MnK3F6 (space group No. 14) by r²SCAN+U => volume 16.5 Å³ per atom
KB2F7 (space group No. 18) by GGA-PBE => volume 20.1 Å³ per atom
Au2HfIn (space group Fm-3m) by r²SCAN => volume 19.1 Å³ per atom; vs measured: volume 17.28 Å³/atom (diffraction)
VF3 (space group No. 191) by r²SCAN+U => volume 15.7 Å³ per atom; vs measured: VF3 (R-3c): volume 12.95 Å³/atom (diffraction)
FeTlO2 (space group No. 46) by r²SCAN+U => volume 16.2 Å³ per atom
GaNi3Mg2O8 (space group No. 44) by r²SCAN => volume 9.8 Å³ per atom
Co7Fe4Mn4Si5 (space group No. 1) by r²SCAN => volume 10.8 Å³ per atom
Al2ReO3C3N3 (space group No. 146) by GGA-PBEsol => volume 11.9 Å³ per atom